Crystal & Symmetry & Case & Theory & Remark & Result & expt. \\
\hline
LiCdScS3 & R-3m & - & r²SCAN+rVV10 & - & bulk modulus 32 GPa & - \\
Gd$_4$Bi$_2$O$_9$ & P$\bar{3}$m1, No. 164 & - & DFT-r2SCAN & - & formation energy -2.8 eV per atom & - \\
Ba$_2$CeThO$_6$ (112) surface & P2$_1$/c, No. 14 & - & DFT-r2SCAN & perhaps lowered by a distortion & surface energy 0.9 J/m² & - \\
HfCu$_2$As$_2$ (01$\bar{1}$1) surface & P$\bar{3}$m1, No. 164 & - & DFT-r2SCAN & - & work function 4.3 eV & - \\
K$_3$Na$_3$Bi$_7$Te$_{14}$ (01$\bar{1}$9) surface & P3m1, No. 156 & - & r²SCAN+rVV10 & - & surface energy 0.3 J/m² & - \\
Y$_4$C$_7$ & P2$_1$/c, No. 14 & - & r²SCAN+rVV10 & - & net magnetic moment 0.0 μB per atom & - \\
RbKPbSnBr$_2$Cl$_4$ & P$\bar{1}$, No. 2 & point defect S$_\text{Cl}$ & r²SCAN+rVV10, against HSE06's band edges & - & dopant acceptor level above the valence-band top 0.48 eV; defect's deepest level, from the nearer band edge 0.48 eV & - \\
Cs$_4$NbAlAs$_4$ & I222, No. 23 & point defect H$_\text{i}$ & r²SCAN+rVV10, against HSE06's band edges & - & defect's donor level, below the conduction-band bottom 0.59 eV; defect's acceptor level, above the valence-band top 0.63 eV; defect's deepest level, from the nearer band edge 0.50 eV; formation energy of interstitial H⁺ at the valence-band top 0.97 eV & - \\
LiRu9 & P-6m2 & - & DFT-r2SCAN & - & net magnetic moment 0.0 μB per atom & - \\
TiTa$_3$S$_6$ (0001) surface & P6$_3$/mcm, No. 193 & - & r²SCAN+rVV10 & - & work function 3.1 eV & - \\
LaNiGa$_7$ & Cmcm, No. 63 & - & DFT-r2SCAN & - & volume 18 Å³ per atom & - \\
Cs$_2$MgTe$_2$ & Pnnm, No. 58 & - & r²SCAN+rVV10 & - & volume 47 Å³ per atom & - \\
ScPt$_3$ & P6$_3$/mmc, No. 194 & - & DFT-r2SCAN & - & volume 16 Å³ per atom & ScPt3 (Pm-3m): volume = 15.45 Å³/atom (diffraction) \\
Rh$_5$Bi$_8$ (20$\bar{1}$) surface & C2/m, No. 12 & - & r²SCAN+rVV10 & - & surface energy 0.7 J/m² & - \\
PbMg$_2$O$_4$ & P4$_1$22, No. 91 & element: O & DFT-r2SCAN & - & energy of a vacancy of O in a face 1.04 eV & - \\
Zn$_5$S$_3$F$_4$ & C222$_1$, No. 20 & - & r²SCAN with spin-orbit coupling & - & spin splitting at the valence edge in r2SCAN 0.000 meV; linear coefficient of the valence edge's spin splitting in r2SCAN 0.03 eV Å; share of Rashba's pattern in the valence edge's spins in r2SCAN 0.00 %; spin splitting at the conduction edge in r2SCAN 0.000 meV; linear coefficient of the conduction edge's spin splitting in r2SCAN 0.00 eV Å & - \\
TaNb$_2$O$_6$ (103) surface & P$\bar{4}$2$_1$m, No. 113 & - & DFT-r2SCAN & - & surface energy 1.2 J/m² & - \\
LiPd$_2$Al$_3$ (01$\bar{1}$1) surface & P$\bar{3}$m1, No. 164 & - & DFT-r2SCAN & - & surface energy 1.3 J/m² & - \\
Cs$_4$Na$_3$CaSbTe$_3$ & C2/m, No. 12 & - & r²SCAN+rVV10 & - & formation energy -1.2 eV per atom & - \\
Na2PtCuSn2 & Cccm & - & DFT-r2SCAN & - & net magnetic moment 0.0 μB per atom & - \\
La3Ni13B2 & P6/mmm & - & DFT-r2SCAN & - & formation energy -0.3 eV per atom & - \\
Cu3Se8 & R-3 & - & DFT-r2SCAN & - & formation energy 0.0 eV per atom & - \\
Rh$_2$(TeO$_3$)$_3$ & Pnma, No. 62 & - & DFT-r2SCAN & - & volume 13 Å³ per atom & - \\
TlSmS$_2$ & R$\bar{3}$m, No. 166 & - & DFT-HSE06 & 4f levels left out & computed least direct gap 3.08 eV; computed band gap with spin-orbit coupling 2.18 eV & - \\